Computed values

Crystal  Symmetry  Theory  Computed band-gap energy [eV]  lab value
LaAgZnAs2  P2/m  HSE  0.59  -
CuMg2GaS4  I-42m  HSE  2.98  -
LiCN  Pnma  r2SCANh  7.05  -
Y3GaO6  Cmc21  HSE  5.48  band gap = 5.49 eV (powder, UV-visible absorption)
NaZnAl  Imma  r²SCAN  0.00  -
In2Se3  P-3m1  HSE06+D3  0.46  In2Se3 (α): band gap = 1.35 eV
wolframite-type ScTaO4  P2/c  r2SCAN+rVV10  4.69  -
YTa7O19  P-6c2  HSE  4.83  -
Ta2Ni3S8  Pbam  HSE  1.02  -
Sr2Ti2As2OF2  I4/mmm  r²SCAN  0.25  -
Ag3Zn2SbO6  R-3c  HSE  1.79  -
K2MgTe2  Ibam  DD-RSH-CAM with spin-orbit coupling  4.02  -
ThFe2Si2  I4/mmm  r2SCAN+rVV10  0.00  -
Ba4Nb2WO12  R3m  r²SCAN  3.21  -
PdIr2F9  P321  HSE  0.49  -
LiAlS2  I-42d  HSE  4.59  -
LiTaF6  R-3  r2SCAN+D4  7.13  -
corundum-type In2S3  -  HSE  1.48  In2S3 (β, I41/amd): band gap = 2.1 eV (indirect)
Ti4Al2CO  Pmma  HSE  0.00  -
Mg2C3  Pnnm  HSE  2.43  -
stannite Cu2CdGeSe4  I-42m  HSE  0.93  band gap = 1.2 eV (α, stannite type)
BaLa3Se4  R-3m  r2SCAN+rVV10  0.00  -
hexagonal Mg3BN3  -  HSE  2.53  -
AgAl3As2Te2  Fmm2  HSE  1.79  -